Simulation summary

crystal  symmetry  case  functional  remark  result  measured
NiClI  R3m  free-standing 2D crystal, 3 monolayers  PBE+D3(BJ)  -  maximum local spin moment 1.355 Bohr magnetons  -
tetragonal PbTiO3  P4mm  neutral Pb vacancy, under +2% of biaxial strain in the (001) plane, 40-atom cell, from the pure elements  AM05  doubtful: it includes the strain energy of another functional's geometry  E_f 4.34 eV  -
BiNaS2  R-3m  (11-20)-oriented surface, slab thickness = 6.0 Å  HSE06@PBE  -  ionization energy 4.84 eV  -
Hf3S4Se2  Cm  sheet, 1 layer  PBE+D3(BJ)  -  electron affinity (EA) 5.04 eV  -
CdSnSbBi  R3m  -  PET-MAD-S 1.6 (machine-learned potential)  -  elastic stiffness constant C44 9.11 GPa  -
K  Im-3m  (110)-oriented surface, slab thickness = 7.5 Å  PET-MAD-S 1.6 (machine-learned potential)  -  surface energy per unit area 0.11 J m-2  K (bcc, Im-3m): mean surface energy = 0.149 J/m²
CuAuSb2  P-3m1  -  PET-OMAD-S (machine-learned potential)  -  heat of formation -0.04 eV atom⁻¹  -
AlIn7Ga4Te2Se10  -  sheet  PET-OMat-S (machine-learned potential)  -  E_mix (reference: In4Ga2TeSe5 and Al4Ga2TeSe5 sheets of the same type) -0.492 meV/atom  -
SnPb4Se5  R-3m  -  PBEsol  -  lattice constant a 4.291 Å; unit cell dimension c 52.59 Å; ρ 7.973 g/cm^3; average nearest-neighbor distance 3.028 Å; shortest nearest-neighbor distance 2.987 Å  -
GaVC2  P63mc  -  PBEsol  -  elastic stiffness constant C13 104.6 GPa; elastic stiffness constant C33 298.8 GPa; elastic stiffness constant C44 36.83 GPa; νH 0.354; aggregate compressional wave velocity VP 7.089 km s⁻¹; transverse elastic wave velocity in the polycrystal 3.372 km s⁻¹  -
ZnPbSSe  P3m1  (11-20)-oriented surface, slab thickness = 7.9 Å  LDA  doubtful: the cells may differ in a second way, such as a distortion that only some of them made, so their differences needn't come from the stated change  average nearest-neighbor distance 2.449 Å; vertical distance between the film's topmost and bottommost nuclei 6.052 Å; shortest nearest-neighbor distance 2.324 Å  -
wurtzite CdS  P63mc  (11-20) surface, 8.2 Å film  r2SCAN  -  theoretical energy gap 2.34 eV  bulk CdS (P63mc): band gap = 2.42 eV (bulk)
Al3CuNi  P-3m1  copper-site gold, 1 out of 6  SCAN  doubtful: it includes the strain energy of another functional's geometry  energy of substitution -0.66 eV  -
Zn3Hg2CdSe3Te3  P31m  -  revPBE  -  Debye temperature derived from elastic moduli 163.9 K  -
SnSSe  P-3m1  Bi substituting for Se, 1 in 8  PBE+D3(BJ)  -  lattice constant a 3.745 Å  -
Rb3B2Ta3O12  P-62m  -  mBJ  doubtful  reciprocal of the direction-averaged inverse hole effective mass 3.443 m_0  -
Al3PAs2  I-4m2  -  HSE06  -  theoretical energy gap 2.14 eV  -
Si3As4  P-43m  -  RPBE  -  aggregate compressional wave velocity VP 5.046 km s⁻¹; transverse elastic wave velocity in the polycrystal 3.039 km s⁻¹; Debye temperature derived from elastic moduli 353.1 K  -
Ga3P2As  Cmc21  (110) surface, 3.8 Å film  PBE  -  ionization energy 5.69 eV  -
In2CuAgNi4  Pm  -  SevenNet-0 (machine-learned potential)  -  volume per atom 14.1 Å3/atom  -
Ni3Pt2Fe3  P-4m2  -  r2SCAN  doubtful: it includes the strain energy of another functional's geometry  heat of formation -0.22 eV atom⁻¹  -
Zr3C2  R-3c  (0001)-oriented surface, slab thickness = 5.4 Å  r2SCAN  -  WF 4.21 eV  -
SbGaSe2Te  C2/m  sheet, 2 layers  PBE+D3(BJ)  doubtful: the cells may differ in a second way, such as a distortion that only some of them made, so their differences needn't come from the stated change  cleavage energy Ecl 0.16 J m-2  -
ordered Nb0.5Ta0.5  Cmmm  (100)-oriented surface, slab thickness = 4.9 Å  PBEsol  -  surface energy per unit area 2.61 J m-2  -
face-centered cubic Ti  -  (110)-oriented surface, slab thickness = 11.5 Å  PBEsol  -  WF 3.39 eV  Ti (P63/mmc): work function = 4.3 eV (typical literature value)
WTiO5  Pmn21  (100)-oriented surface, slab thickness = 5.7 Å  r2SCAN  -  theoretical energy gap 2.20 eV  -
CdCO3  Pnma  -  MACE-MPA-0 (machine-learned potential)  -  volume per atom 12.4 Å3/atom  CdCO3 (R-3c): volume = 11.39 Å³/atom (diffraction)
InScO3  R3c  (11-20) surface, 5.5 Å film  PBE  -  ionization energy 6.48 eV  -
pyrite CoS2  -  (001)-oriented surface, slab thickness = 10.8 Å  PBEsol  -  WF 4.82 eV  -
TiKPBr  R3m  (11-20)-oriented surface, slab thickness = 3.8 Å  PBEsol  -  maximum local spin moment 0.706 Bohr magnetons  -
AlCuTa  Amm2  neutral tantalum-site vacancy (next to 5 Al, 7 Cu and 4 Ta), 36-atom cell, chemical potentials of the pure elements  r2SCAN  -  E_f 3.13 eV  -
ordered Si0.5Ge0.5  Pmma  (001)-oriented surface, 22.2 Å thick hydrogen-passivated film  rSCAN  -  theoretical direct band gap 0.890 eV  -